Crystal & Space group & Functional & Calculated bandgap [eV] & lab value \\
\hline
OsAl2 & I4/mmm & r2SCAN meta-GGA & 0.46 & - \\
tetragonal Ba4 In2 N1 & I4_1/amd & r2SCAN meta-GGA & 0.00 & - \\
orthorhombic Ag1 Cd2 F5 & Cmcm & r2SCAN0 & 4.38 & - \\
Cs3KS4 & Immm & HSE06 hybrid DFT & 2.43 & - \\
BaSn2S5 & Pccn & HSE06 hybrid DFT & 2.52 & BaSn2S5 (orthorhombic): band gap 2.35 eV (single crystal, approximate value) \\
tetragonal As1 Cd2 I1 & I-42d & r2SCAN meta-GGA & 1.12 & - \\
rhombohedral B2 Ca1 O6 Zr1 & R-3 & HSE06 hybrid DFT & 6.34 & - \\
orthorhombic Ba1 Sr2 Zn4 & Immm & r2SCAN meta-GGA & 0.00 & - \\
Ga2SnTe & I-42d & r2SCAN+rVV10 & 0.39 & - \\
tetragonal ordered ZnGe0.5Si0.5As2 & I-4 & HSE06 hybrid DFT & 1.41 & - \\
tetragonal ordered CdTe0.25Se0.25S0.5 & I-42m & HSE06 hybrid DFT & 1.59 & - \\
Mn5PdS8 & F-43m & HSE06 hybrid DFT & 0.00 & - \\
CaGaON & Pca21 & HSE06 hybrid DFT & 3.10 & - \\
triclinic Bi3 O7 V1 & P-1 & r2SCAN+rVV10 & 2.89 & - \\
monoclinic Cd1 Cu2 Se3 Si1 Te1 & Cm & HSE06 hybrid DFT & 1.42 & - \\
cubic Lu2O3 & - & HSE06 hybrid DFT & 5.36 & band gap 5.5 eV (optical edge) \\